Calculated properties

Q: What does r2SCAN+rVV10 give for RbAu3S2 (P-3m1) (remark: without LO-TO splitting)?
A: The highest Γ-point phonon frequency is 340 1/cm.

Task: estimate the r2SCAN meta-GGA result for Ti2CdC MAX phase (remark: without LO-TO splitting).
Answer: highest Γ-point phonon frequency 635 1/cm

Task: estimate the r2SCAN+U result for C8H8N2Na2O14U (P-1) (remark: without LO-TO splitting).
Answer: highest Γ-point phonon frequency 3767 1/cm

Task: estimate the r2SCAN+U result for Ag2MnTi2S6 (P-31m) (remark: without LO-TO splitting).
Answer: highest Γ-point phonon frequency 327 1/cm

Task: estimate the r2SCAN meta-GGA result for KSrNb2O6F (Immm) (remark: without LO-TO splitting).
Answer: highest Γ-point phonon frequency 948 1/cm

Task: estimate the r2SCAN meta-GGA result for melilite-type Sr2MgSi2O7 (remark: without LO-TO splitting).
Answer: highest Γ-point phonon frequency 1007 1/cm
In experiments on it, the highest zone-centre phonon is 1006 cm⁻¹ (powder, FT-IR absorption in KBr discs).

Q: What does r2SCAN+U give for CoZrF6 (R-3m) (remark: has imaginary modes; without LO-TO splitting)?
A: The highest Γ-point phonon frequency is 660 1/cm.

Task: estimate the r2SCAN meta-GGA result for Ta2V2C3 (C2/m) (remark: without LO-TO splitting).
Answer: highest Γ-point phonon frequency 732 1/cm

Q: What does r2SCAN meta-GGA give for six-layer hexagonal BaRuO3 (remark: without LO-TO splitting)?
A: The highest Γ-point phonon frequency is 635 1/cm.
In experiments on BaRuO3 (9-layer polytype, R-3m), the highest zone-centre phonon is 625 cm⁻¹ (single crystal, 300 K, Raman scattering).

Task: estimate the r2SCAN meta-GGA result for La5Ti2O12 (C2/m) (remark: has imaginary modes; without LO-TO splitting).
Answer: highest Γ-point phonon frequency 637 1/cm

Q: What does r2SCAN meta-GGA give for KCdZn2(BO3)2F (P-31c) (remark: without LO-TO splitting)?
A: The highest Γ-point phonon frequency is 1243 1/cm.

Q: What does r2SCAN meta-GGA give for Cs3Bi(PO4)2 (P-3m1) (remark: has imaginary modes; without LO-TO splitting)?
A: The highest Γ-point phonon frequency is 1101 1/cm.

Task: estimate the r2SCAN meta-GGA result for Ta3Si (P42/n) (remark: without LO-TO splitting).
Answer: highest Γ-point phonon frequency 431 1/cm

Q: What does r2SCAN meta-GGA give for α-Ca3Al2N4 (remark: without LO-TO splitting)?
A: The highest Γ-point phonon frequency is 906 1/cm.

Q: What does r2SCAN+rVV10 give for Sr2B2S5 (P1) (remark: without LO-TO splitting)?
A: The highest Γ-point phonon frequency is 933 1/cm.

Q: What does r2SCAN meta-GGA give for AgBi(CO3)2 (C2/c) (remark: without LO-TO splitting)?
A: The highest Γ-point phonon frequency is 1545 1/cm.

Task: estimate the r2SCAN meta-GGA result for CaCdGe (P-62m) (remark: without LO-TO splitting).
Answer: highest Γ-point phonon frequency 217 1/cm

Q: What does r2SCAN meta-GGA give for SrS3O9 (P21) (remark: without LO-TO splitting)?
A: The highest Γ-point phonon frequency is 1312 1/cm.

Q: What does r2SCAN+U give for CaCr2O4 (Pnma) (remark: without LO-TO splitting)?
A: The highest Γ-point phonon frequency is 699 1/cm.

Q: What does r2SCAN meta-GGA give for Rb2CuCr4O14·2H2O (P-1) (remark: without LO-TO splitting)?
A: The highest Γ-point phonon frequency is 3431 1/cm.

Q: What does r2SCAN meta-GGA give for RhF3 (R-3c) (remark: without LO-TO splitting)?
A: The highest Γ-point phonon frequency is 566 1/cm.

Task: estimate the r2SCAN meta-GGA result for BiBO3 (P2/c) (remark: has imaginary modes; without LO-TO splitting).
Answer: highest Γ-point phonon frequency 1270 1/cm

Q: What does r2SCAN+rVV10 give for sphalerite-type CdSe (remark: without LO-TO splitting)?
A: The highest Γ-point phonon frequency is 168 1/cm.
As measured, it has a zone-centre TO phonon of 169 cm⁻¹ (zincblende, 300 K).

Task: estimate the r2SCAN+rVV10 result for Sr4SbPO (I4mm) (remark: without LO-TO splitting).
Answer: highest Γ-point phonon frequency 342 1/cm